Formula, Space group, Case, experiment, Functional, Remark, Result
ordered InGa0.5Al0.5S3, #187, -, -, PET-OMAD-S (machine-learned potential), without LO-TO splitting, highest zone-center phonon frequency 444 cm⁻¹
ordered In2Te2.5S0.5, #8, -, -, PBE+D3(BJ), -, calculated band gap 0.56 eV
SnZnSe2, -, isolated sheet, -, HSE06@PBE, doubtful, ionization potential 5.87 eV
potassium tetrathioantimonate, #217, -, K3SbS4 (Cmc21): volume = 29.12 Å³/atom (diffraction), PBEsol, -, volume 28.2 Å³ per atom
B2 AuCd, #221, "(110) biaxial strain, ε_∥ = +1%, ε_⊥ = 0", -, revPBE, -, density of states within about 0.2 eV of the Fermi level 0.250 states/eV per atom; mean Fermi velocity 15.09 10⁵ m/s
YHg, #221, -, -, PET-OMat-S (machine-learned potential), -, formation energy -0.52 eV per atom
RbKRhF6, F-43m, "+1.5% uniaxial strain along [001], other dimensions held", -, PBEsol, -, mean distance to the nearest neighbour 2.160 Å; shortest distance from Rb to its first shell of neighbours 2.977 Å; longest distance from Rb to its first shell of neighbours 2.997 Å
ScSi2NbO8, #119, -1.2% biaxial strain parallel to (110), -, LAK, -, mean electron effective mass 2.09 electron masses